DFT results

According to r2SCAN+U, a (10-14) slab of YCr(BO<sub>3</sub>)<sub>2</sub> (R-3, rhombohedral) has an IP of 6.08 eV.
At the DFT-r2SCAN level, InGa<sub>4</sub> (Imma, orthorhombic) shows an average volume per atom of 20.0 Å³ per atom.
According to r2SCAN+rVV10, YTh3 (Pm-3m) has a formation energy of 0.07 eV atom⁻¹.
Measurements on Ho2O3 (Ia-3) find a shear modulus of 65.54 GPa (polycrystal, sonic resonance) and a Young's modulus of 172 GPa (ceramic, 298 K, extrapolated to zero porosity). According to DFT-r2SCAN, B-type holmia has a shear modulus G of 74 GPa and an E-modulus of 193 GPa.
At the r2SCAN+rVV10, from the optical spectrum level, Pd3Sn2Sb (Cmcm) shows a Drude plasma frequency of 5.60 eV.
According to DFT-r2SCAN, ScTcAl (Imma) has a calculated band-gap energy of 0.00 eV.
According to r2SCAN+U, zircon erbium vanadate (temperature: 300) has a c-axis lattice thermal conductivity at 300 K from the Boltzmann transport equation with r2SCAN+U of 8.84 W/m-K.
According to r2SCAN+rVV10, KNbSe<sub>2</sub> (P6<sub>3</sub>/mmc, hexagonal) has an a-axis lattice thermal conductivity at 300 K (r2SCAN, phonon BTE) of 9.55 W/m-K, a lattice contribution to the thermal conductivity along b at 300 K (Boltzmann transport, r2SCAN meta-GGA) of 9.55 W/m-K, a κ<sub>L</sub>,c(300 K) from DFT (r2SCAN) + phonon BTE of 5.40 W/m-K, a phonon mean free path at which the normalized cumulative κ<sub>L</sub> reaches 0.5 (BTE with r2SCAN, T = 300 K) of 20.5 nm, a mean κ<sub>lat</sub> at 300 K with no phonon–isotope scattering (r2SCAN phonon BTE) of 8.40 W/m-K and a 4-phonon to total scattering rate ratio for heat-carrying modes (phonon BTE, r2SCAN, 300 K) of 6.5 %.